First-principles data

Co2RhRu (P3m1, trigonal), biaxial ε_∥ = -1.5%, (0001) plane by GGA-PBEsol -> calculated E_g 0.00 eV
SnZnO2 (P4mm, tetragonal), at 2 GPa by r²SCAN+rVV10 -> calculated E_g 1.27 eV
Ge2SiN4 (I-42d), +1.5% uniaxial strain along [100] by HSE06@PBE -> calculated E_g 3.73 eV
cubic ZrBaO3, biaxial ε_∥ = -3%, (001) plane by GW (G0W0@PBEsol) -> calculated E_g 4.67 eV; vs experimental value: unstrained ZrBaO3 (perovskite, Pm-3m): band gap = 5.0 eV (powder, optical spectroscopy)
Pb2STe (C2/m, monoclinic), under uniaxial strain of -3% in the [001] direction by WC -> calculated E_g 0.16 eV
Ga3AlO6 (R3), -1.5% biaxial strain in the (0001) plane by HSE06@PBE -> calculated E_g 4.91 eV; vs experimental value: Al0.5Ga1.5O3 (alloy, monoclinic beta, C2/m): band gap = 5.15 eV (film, XPS energy loss onset)
Sn3GeSi8 (Cm, monoclinic), under uniaxial strain of -1% in the [010] direction by GGA-PBEsol -> calculated E_g 0.00 eV
AlInAg2Se4 (Aem2, orthorhombic) by GGA-PBE -> calculated E_g 0.00 eV
sarcopside-type Ni3P2O8, under uniaxial strain of +1% in the [010] direction by GGA-PBEsol -> calculated E_g 0.84 eV; vs experimental value: unstrained Ni3P2O8 (P21/c): band gap = 4.74 eV (powder, diffuse reflectance)
zinc-blende GaAs (F-43m) by GW (G0W0@LDA) -> calculated E_g 0.94 eV; vs experimental value: band gap = 1.43 eV (bulk)
Ge2Sb2SeTe4 (Cm, monoclinic) by r²SCAN+rVV10 -> calculated E_g 0.00 eV; vs experimental value: Ge2Sb2SeTe4 (alloy, R-3m): band gap = 0.59 eV (film, FTIR reflectance and ellipsometry)
Li2K4AsP (Amm2, orthorhombic), (001)-plane biaxial strain: +3%, cell clamped out of plane by PBE+D4 -> calculated E_g 0.63 eV
CaB2SnO6 (R-3, rhombohedral) by HSEsol -> calculated E_g 5.36 eV
AlH3 (Pnnm), +2% uniaxial strain along [100] by GGA-PBEsol -> calculated E_g 2.95 eV; vs experimental value: unstrained AlH3 (R-3c): optical gap = 3.72 eV (powder, UV-vis diffuse reflectance absorption edge)
TiPbO3 (R3m, rhombohedral) by HSEsol -> calculated E_g 3.30 eV
HfS3, atomically thin sheet, lattice parameters set to TiS3 values by HSEsol (remark: doubtful: the step to a band edge, which was taken from another method's bands, may not hold here) -> calculated E_g 1.05 eV
half-Heusler SnPtTi, biaxial ε_∥ = +3%, (001) plane by AM05 -> calculated E_g 0.63 eV
Al2Ga2SbAs3 (Cm, monoclinic) by HSE06@PBE -> calculated E_g 1.20 eV
B12GeC2 (Cm) by rev-vdW-DF2 -> calculated E_g 2.28 eV
WSi3C4 (P3m1, trigonal), biaxial ε_∥ = +1.5%, (0001) plane by r²SCAN -> calculated E_g 0.00 eV
Au2TiMoO6 (P4/mmm) by GGA-PBE -> calculated E_g 0.00 eV
CsCu2Cl3 (Cmcm), on the lattice of CsCu2Br3 by LAK -> calculated E_g 2.20 eV; vs experimental value: CsCu2Cl3 (Cmcm): optical gap = 4.33 eV (film, 90 K, optical absorption)
Al2InScO6 (R3, rhombohedral), biaxial ε_∥ = +1%, (11-20) plane by HSE06 (remark: doubtful: the step to a band edge, which was taken from another method's bands, may not hold here) -> calculated E_g 5.19 eV
Cs2S3 (Cmc21, orthorhombic) by r²SCAN -> calculated E_g 1.69 eV